Calculated properties

Compound & Space group & Case & Method & Remark & Result & experiment \\
\hline
magnesium zinc selenide (Mg$_{3}$Zn$_{2}$Se$_{5}$) & Immm, No. 71 & - & MACE-MPA-0 (machine-learned potential) & - & shear modulus (Hill average) 35.95 GPa; Young's modulus (Hill average) 91.14 GPa; Poisson's ratio (Hill average) 0.268; longitudinal speed of sound in a polycrystal 4.801 km/s; transverse speed of sound in a polycrystal 2.704 km/s; elastic Debye temperature 328.8 K & - \\
manganese ruthenium indium carbide (Mn$_{3}$Ru$_{3}$In$_{2}$C$_{2}$) & P4mm, No. 99 & - & MACE-MPA-0 (machine-learned potential) & - & shear modulus (Hill average) 86.49 GPa; Young's modulus (Hill average) 222.3 GPa; energy relative to the P-4m2 order 11.21 meV/atom & - \\
AuInSn intermetallic & F$\bar{4}$3m, No. 216 & - & PET-OMat-S (machine-learned potential) & - & shear modulus (Hill average) 14.84 GPa; Young's modulus (Hill average) 40.55 GPa; elastic constant C11 70.33 GPa; elastic constant C12 40.66 GPa; elastic constant C44 14.84 GPa; Poisson's ratio (Hill average) 0.366 & - \\
half-Heusler ScNiSb & F-43m & - & DFT (PBEsol) & - & shear modulus (Hill average) 72.42 GPa; Young's modulus (Hill average) 179.4 GPa; elastic constant C11 216.7 GPa; elastic constant C12 63.56 GPa; elastic constant C44 69.79 GPa & - \\
NiPtF6 & R-3 & - & DFT (PBE) & - & shear modulus (Hill average) 28.77 GPa; Young's modulus (Hill average) 69.89 GPa; elastic constant C11 68.55 GPa; elastic constant C12 6.95 GPa; elastic constant C13 37.90 GPa; elastic constant C33 92.27 GPa & - \\
iron phosphide (Fe$_{4}$P) & Pm$\bar{3}$m, No. 221 & - & MACE-MPA-0 (machine-learned potential) & - & shear modulus (Hill average) 59.44 GPa; Young's modulus (Hill average) 157.3 GPa; elastic constant C11 358.3 GPa; elastic constant C12 42.81 GPa; elastic constant C44 26.58 GPa & Fe4P (amorphous): Young's modulus 130 GPa \\
LaGaAl2O6 & R3 & - & MACE-MPA-0+D3(BJ) (machine-learned potential) & - & shear modulus (Hill average) 86.43 GPa; Young's modulus (Hill average) 225.1 GPa; elastic constant C11 343.6 GPa; elastic constant C12 144.0 GPa; elastic constant C13 102.1 GPa; elastic constant C33 327.9 GPa & - \\
MgCd3Zn4O8 & Pm & - & MACE-MPA-0 (machine-learned potential) & - & shear modulus (Hill average) 28.62 GPa; Young's modulus (Hill average) 78.85 GPa; Poisson's ratio (Hill average) 0.377; longitudinal speed of sound in a polycrystal 5.108 km/s; transverse speed of sound in a polycrystal 2.267 km/s; elastic Debye temperature 316.1 K & - \\
Ge3 Mg4 Si1 & Amm2, No. 38 & - & PET-OMat-S (machine-learned potential) & - & shear modulus (Hill average) 17.65 GPa; Young's modulus (Hill average) 47.15 GPa & - \\
Mg4 O8 Si1 Sn1 & P3m1, No. 156 & - & SevenNet-l3i5 (machine-learned potential) & - & shear modulus (Hill average) 31.16 GPa; Young's modulus (Hill average) 84.76 GPa; elastic constant C11 133.2 GPa; elastic constant C12 80.41 GPa; elastic constant C13 57.18 GPa; elastic constant C33 281.7 GPa & - \\
WMoS2Te2 & P-6m2 & - & PBE+D3(BJ) & doubtful & shear modulus (Hill average) 44.87 GPa; Young's modulus (Hill average) 106.6 GPa; elastic constant C11 191.8 GPa; elastic constant C12 40.77 GPa; elastic constant C13 12.91 GPa; elastic constant C33 67.92 GPa & - \\
MgPb2SSe2 & P-3m1 & - & PET-OMat-S (machine-learned potential) & - & shear modulus (Hill average) 25.98 GPa; Young's modulus (Hill average) 66.71 GPa; elastic constant C11 78.64 GPa; elastic constant C12 31.00 GPa; elastic constant C13 40.39 GPa; elastic constant C33 83.39 GPa & - \\
Ge1 Se4 Sr3 & Pm$\bar{3}$m, No. 221 & - & DFT (PBEsol) & - & shear modulus (Hill average) 28.37 GPa; Young's modulus (Hill average) 71.14 GPa; elastic constant C11 115.3 GPa; elastic constant C12 14.64 GPa; elastic constant C44 18.95 GPa & - \\
NbCuCoAg & Pmmm & - & MACE-MPA-0 (machine-learned potential) & - & shear modulus (Hill average) 38.18 GPa; Young's modulus (Hill average) 105.5 GPa; Poisson's ratio (Hill average) 0.382; longitudinal speed of sound in a polycrystal 4.676 km/s; transverse speed of sound in a polycrystal 2.044 km/s; elastic Debye temperature 280.6 K & - \\
tantalum tungsten silicide (Ta$_{3}$WSi$_{8}$) & C2, No. 5 & - & PET-OMat-S (machine-learned potential) & doubtful & shear modulus (Hill average) 63.91 GPa; Young's modulus (Hill average) 170.2 GPa; Poisson's ratio (Hill average) 0.332; longitudinal speed of sound in a polycrystal 5.333 km/s; transverse speed of sound in a polycrystal 2.676 km/s; elastic Debye temperature 364.3 K & - \\
gray tin (elemental tin) & - & - & revTPSS & - & shear modulus (Hill average) 20.19 GPa; Young's modulus (Hill average) 52.26 GPa; elastic constant C11 61.69 GPa; elastic constant C12 32.56 GPa; elastic constant C44 25.14 GPa; Poisson's ratio (Hill average) 0.294 & C11 69 GPa (semiconducting form), C12 29.3 GPa (gray tin), C44 36.2 GPa (gray tin, 300 K); Sn (I41/amd): Young's modulus 55 GPa (polycrystal, rolled), Poisson's ratio 0.33 (293 K, annealed); Sn (β (tetragonal), I41/amd): shear modulus 20.6 GPa \\
magnesium cadmium zinc oxide (MgCd$_{2}$ZnO$_{4}$) & P3m1, No. 156 & - & MACE-MPA-0 (machine-learned potential) & - & shear modulus (Hill average) 28.46 GPa; Young's modulus (Hill average) 77.91 GPa; elastic constant C11 133.1 GPa; elastic constant C12 73.77 GPa; elastic constant C13 76.29 GPa; elastic constant C33 180.0 GPa & - \\
CdSe & Fm-3m & - & r²SCAN+rVV10 & - & shear modulus (Hill average) 34.16 GPa; Young's modulus (Hill average) 88.86 GPa; elastic constant C11 129.4 GPa; elastic constant C12 46.75 GPa; elastic constant C44 30.06 GPa; Poisson's ratio (Hill average) 0.301 & CdSe (P63mc): shear modulus 15.3 GPa, Young's modulus 42.17 GPa (polycrystal, 295 K, from pulse-echo speeds of sound), Poisson's ratio 0.37 \\
TiNb4CN4 & C2/m & - & PET-OMat-S (machine-learned potential) & - & shear modulus (Hill average) 128.9 GPa; Young's modulus (Hill average) 332.7 GPa; Poisson's ratio (Hill average) 0.291; longitudinal speed of sound in a polycrystal 7.667 km/s; transverse speed of sound in a polycrystal 4.164 km/s; elastic Debye temperature 624.0 K & TiNb4CN4 (alloy, Fm-3m): Young's modulus 460 GPa (sound velocity), Poisson's ratio 0.24 (sound velocity) \\
PtSTe & F-43m & - & CHGNet 0.3.0 (machine-learned potential) & - & shear modulus (Hill average) 10.33 GPa; Young's modulus (Hill average) 27.96 GPa; elastic constant C11 46.33 GPa; elastic constant C12 24.54 GPa; elastic constant C44 9.96 GPa; Poisson's ratio (Hill average) 0.353 & - \\
Fe4GeSi3 & R3 & - & PET-OMat-S (machine-learned potential) & - & shear modulus (Hill average) 122.9 GPa; Young's modulus (Hill average) 305.0 GPa; elastic constant C11 362.6 GPa; elastic constant C12 113.7 GPa; elastic constant C13 108.0 GPa; elastic constant C33 379.9 GPa & - \\
hafnium oxysulfide (HfOS) & P2$_{1}$3, No. 198 & - & DFT (PBEsol) & - & shear modulus (Hill average) 63.99 GPa; Young's modulus (Hill average) 168.6 GPa; elastic constant C11 234.7 GPa; elastic constant C12 113.4 GPa; elastic constant C44 66.31 GPa & - \\
RuCoAl$_{2}$ intermetallic & I4$_{1}$/amd, No. 141 & - & MACE-MPA-0 (machine-learned potential) & - & shear modulus (Hill average) 116.6 GPa; Young's modulus (Hill average) 289.4 GPa; highest zone-centre vibration of the computed cell 382.1 cm⁻¹; energy relative to the P4/mmm order with 33% unlike pairs -4.199 meV/atom; Poisson's ratio (Hill average) 0.241; longitudinal speed of sound in a polycrystal 6.990 km/s & - \\
zinc aluminum oxide (Zn$_{2}$Al$_{2}$O$_{5}$) & P6$_{3}$/mmc, No. 194 & - & SevenNet-l3i5 (machine-learned potential) & - & shear modulus (Hill average) 58.88 GPa; Young's modulus (Hill average) 158.7 GPa; elastic constant C11 248.4 GPa; elastic constant C12 158.3 GPa; elastic constant C13 102.4 GPa; elastic constant C33 346.0 GPa & - \\
indium gallium aluminum arsenide (InGaAlAs$_{3}$) & P3m1, No. 156 & on the lattice of InGaAlSb3 & DFT (PBE) & - & shear modulus (Hill average) 22.51 GPa; Young's modulus (Hill average) 44.89 GPa; elastic constant C11 44.93 GPa; elastic constant C12 0.95 GPa; elastic constant C13 -2.05 GPa; elastic constant C33 50.30 GPa & - \\
TaNbW$_{2}$ intermetallic & C2/m, No. 12 & - & PET-OMat-S (machine-learned potential) & - & shear modulus (Hill average) 66.74 GPa; Young's modulus (Hill average) 182.8 GPa; Poisson's ratio (Hill average) 0.370; longitudinal speed of sound in a polycrystal 4.550 km/s; transverse speed of sound in a polycrystal 2.069 km/s; elastic Debye temperature 269.6 K & - \\
Co$_{3}$PdFe$_{3}$ intermetallic & R3, No. 146 & - & PET-OMat-S (machine-learned potential) & - & shear modulus (Hill average) 45.58 GPa; Young's modulus (Hill average) 124.6 GPa; elastic constant C11 248.4 GPa; elastic constant C12 118.7 GPa; elastic constant C13 103.0 GPa; elastic constant C33 260.2 GPa & - \\
Ge1 Si7 & Pmm2, No. 25 & - & SevenNet-l3i5 (machine-learned potential) & - & shear modulus (Hill average) 46.13 GPa; Young's modulus (Hill average) 118.0 GPa; Poisson's ratio (Hill average) 0.279; Vickers hardness (empirical estimate) 6.965 GPa; longitudinal speed of sound in a polycrystal 7.481 km/s; transverse speed of sound in a polycrystal 4.144 km/s & - \\
B2 CoAl & Pm-3m & - & EAM (force field) & - & shear modulus (Hill average) 106.6 GPa; Young's modulus (Hill average) 260.8 GPa; elastic constant C11 261.7 GPa; elastic constant C12 104.6 GPa; elastic constant C44 130.8 GPa; Poisson's ratio (Hill average) 0.223 & Young's modulus 300 GPa \\
CaMg$_{2}$Bi$_{2}$ intermetallic & P$\bar{3}$m1, No. 164 & - & PET-OMat-S (machine-learned potential) & - & shear modulus (Hill average) 20.29 GPa; Young's modulus (Hill average) 50.90 GPa; elastic constant C11 64.62 GPa; elastic constant C12 24.39 GPa; elastic constant C13 19.77 GPa; elastic constant C33 55.25 GPa & - \\
antifluorite dimagnesium plumbide & - & - & DFT (PBEsol) & - & shear modulus (Hill average) 22.57 GPa; Young's modulus (Hill average) 56.70 GPa; elastic constant C11 64.82 GPa; elastic constant C12 25.67 GPa; elastic constant C44 24.83 GPa; Poisson's ratio (Hill average) 0.256 & shear modulus 28.4 GPa (Voigt average from measured stiffnesses), Young's modulus 68.2 GPa, C11 71.7 GPa, C12 22.1 GPa, C44 30.9 GPa, Poisson's ratio 0.21 \\
In6 N1 P5 & P31m, No. 157 & - & MACE-MPA-0 (machine-learned potential) & - & shear modulus (Hill average) 27.91 GPa; Young's modulus (Hill average) 74.09 GPa; elastic constant C11 112.5 GPa; elastic constant C12 59.23 GPa; elastic constant C13 44.40 GPa; elastic constant C33 121.9 GPa & - \\